{"formula": "Pt4Ni3 intermetallic", "sg": "R3", "case": "moments aligned ferromagnetically", "xc": "HSE12s", "remark": "doubtful", "volume per atom [A^3/atom]": 14.3}
{"formula": "D019 Fe3Ga", "sg": "P6_3/mmc", "case": "-3% biaxial strain parallel to (0001)", "xc": "DFT-PBEsol", "volume per atom [A^3/atom]": 11.0, "experiment": "unstrained Fe3Ga (Pm-3m): volume 12.45 Å³/atom (diffraction)"}
{"formula": "WTiSn2Te8 (tungsten titanium tin telluride)", "sg": "C2/m", "xc": "DFT-r2SCAN", "volume per atom [A^3/atom]": 32.1}
{"formula": "Ag3AsO4", "sg": "R3c", "case": "-1% strain applied along the [11-20] axis", "xc": "DFT-HSE06", "volume per atom [A^3/atom]": 14.8, "experiment": "unstrained Ag3AsO4 (P-43n): volume 14.31 Å³/atom (diffraction)"}